Calculated properties

r²SCAN predicts that intermetallic YZrRu2 (space group P4/mmm) has a volume of 18 Å³ per atom. r²SCAN gives intermetallic VPd14Pt (space group P4/mmm) a volume of 15 Å³ per atom. r²SCAN predicts that intermetallic Pd2Ag5Au2 (space group P-1) has a volume of 17 Å³ per atom. r²SCAN gives intermetallic Nb2Rh9Zn (space group P4/mmm) a volume of 14 Å³ per atom. r²SCAN predicts that intermetallic SrNiPdGa (space group R3m) has a volume of 21 Å³ per atom. r²SCAN gives intermetallic WMo2 (space group C2/m) a volume of 16 Å³ per atom. r²SCAN gives sodium uranium tungsten oxide (Na2UW2O10) (space group P-1) a volume of 14 Å³ per atom. In experiments on it, the volume is 13.53 Å³/atom (diffraction). r²SCAN+rVV10 predicts that C7H7BO3 (space group Cc) has a volume of 9 Å³ per atom. In experiments on it, the volume is 9.60 Å³/atom (120 K, diffraction).